DFT results

* orthorhombic Li2GeO3 (space group Cmc21), (010) biaxial strain, ε = +0.5%: rigid-ion Morse (force field) cell volume per atom 11.1 Å³/atom [experiment: unstrained Li2GeO3 (Cmc21): volume = 10.66 Å³/atom (diffraction)]
* matlockite-type SrFCl (space group P4/nmm), (001) biaxial strain, ε = +2.4%: DFT (PBEsol) calculated E_gap 5.83 eV
* Hf3NiSi4 (space group Pm), +0.75% biaxial strain in the (010) plane: DFT (PBE) density of states N(E) averaged over approximately E_F ± 0.2 eV 0.519 states/eV per atom
* rhombohedral B2Te3 (space group R-3c): GLLB-SC harmonic average of the effective mass of holes over crystal directions 0.351 m_0
* orthorhombic IrNi5MoW (space group Amm2): SCAN calculated E_gap 0.00 eV
* trigonal CdCrSTe (space group P3m1), ε_[1-100] = +1%, uniaxial: PET-OMat-S (machine-learned potential) elastic strain energy 0.272 meV/atom, uniaxial stress (tension positive) 0.425 GPa
* hexagonal Mo3W2NbS6Se6 (space group P-62m), ε_[0001] = -3%, uniaxial: GFN1-xTB (tight binding) (remark: doubtful: it relaxed to a cell whose proportions differ from the given one's by over 8%) cell volume per atom 17.5 Å³/atom
* Ga2BiI (space group P3m1): rVV10 density of states N(E) averaged over approximately E_F ± 0.4 eV 0.348 states/eV per atom